Computed values

compound, symmetry, system, experiment, functional, result
AgScSe2, R-3m, -, -, HSE06, computed Eg^dir 2.579 eV
SrCaS2, R-3m, +3% biaxial strain in the (10-10) plane, -, AM05, computed Eg^dir 2.964 eV
silver aluminate, Pna2_1, +1.5% uniaxial strain along [001], -, evGW@r2SCAN, computed Eg^dir 3.392 eV
GaPSZn, R3m, -, -, DD-RSH-CAM, computed Eg^dir 3.126 eV
ScAgTe2 (scandium silver telluride), P3m1, -, -, HSE06, computed Eg^dir 1.861 eV
MgNa2Se4Si, I-42m, -, -, PBEsol+D4, computed Eg^dir 2.172 eV
SiSe2, C222, -, -, HSE06+D3(BJ), computed Eg^dir 1.923 eV
AsCa2MgSb, Cmc2_1, -, -, r2SCAN+SOC, computed Eg^dir 1.435 eV
calcium pyroantimonate, C2/m, -, -, evGW0@r2SCAN, computed Eg^dir 5.620 eV
gallium antimonide-I, -, -, "band gap 0.68 eV (zinc-blende, direct)", B3PW91, computed Eg^dir 0.959 eV
Ba2ZnO3 (barium zinc oxide), Immm, -, -, GW (G0W0 from r2SCAN), computed Eg^dir 3.550 eV
PtS4Se2Sn2, C2/m, +1% biaxial strain in the (100) plane, -, r2SCAN+D3(BJ), computed Eg^dir 1.392 eV
barium metaniobate, C2/m, -2.4% uniaxial strain along [001], "unstrained BaNb2O6 (C2221): band gap 3.77 eV (powder, diffuse reflectance)", r²SCAN, computed Eg^dir 3.983 eV
Ge5Si3Sn2, R3m, -, -, HSE06, computed Eg^dir 0.291 eV
Zn2As2O7, C2/m, -, -, TASK, computed Eg^dir 4.052 eV
AgZn2AlO4 (silver zinc aluminum oxide), I-42m, -, -, PBEsol, computed Eg^dir 0.600 eV
B1 zinc oxide, -, -, ZnO (P63mc): band gap 3.34 eV, WC, computed Eg^dir 2.216 eV
AgTaCl6 (silver tantalum chloride), R-3, at 0.5 GPa, -, HSE06, computed Eg^dir 3.274 eV
CsNaLiAs, R3m, -, -, HSE06, computed Eg^dir 0.604 eV
Ca2PbSe3 (calcium lead selenide), P-3m1, -, -, WC, computed Eg^dir 1.547 eV
AlGaS2 (aluminum gallium sulfide), Cm, -, -, HSE06+D3(BJ), computed Eg^dir 2.656 eV; reciprocal of the direction-averaged inverse hole effective mass 0.985 mₑ; Voigt–Reuss–Hill shear modulus 20.28 GPa; E_Hill 51.04 GPa; Poisson's ratio νH in the Hill approximation 0.259
In2Al3As5 (indium aluminum arsenide), I-4m2, at 2 GPa, -, r²SCAN, computed Eg^dir 1.577 eV
chalcopyrite copper gallium sulfide, -, "+1.5% biaxial strain in the (001) plane, other dimensions held", "unstrained CuGaS2 (chalcopyrite, I-42d): band gap 2.5 eV", r2SCAN0, computed Eg^dir 2.972 eV
KGaSi (potassium gallium silicide), P-6m2, -, -, r2SCAN0, computed Eg^dir 1.566 eV
Br4ClILa2, Amm2, -, -, DD-RSH-CAM+SOC, computed Eg^dir 4.205 eV
La3Tl3S3TeSe2, Cm, +3.6% shear strain between [100] and [010], -, r²SCAN, computed Eg^dir 2.120 eV
LaO6SbZr, P312, -, -, WC, computed Eg^dir 3.320 eV
NaHS, P21/m, on the lattice of NaHSe, -, r2SCAN+D3(BJ), computed Eg^dir 3.674 eV
HgGaF4 (mercury gallium fluoride), P-1, -, -, HSE06+D3(BJ), computed Eg^dir 3.607 eV; Voigt–Reuss–Hill shear modulus 20.43 GPa; E_Hill 52.21 GPa; Poisson's ratio νH in the Hill approximation 0.278
K6O2S, P-31m, at 6 GPa, -, HSE06, computed Eg^dir 2.847 eV
SiC, P42/mnm, -, "SiC (3C, F-43m): smallest direct gap 6.0 eV (298 K)", DD-RSH-CAM, computed Eg^dir 4.048 eV
Ag3CuS2, R-3m, -, "Ag3CuS2 (I41/amd): optical gap 1.05 eV (at room temperature, by diffuse reflectance, on a powder)", PBEsol, computed Eg^dir 1.424 eV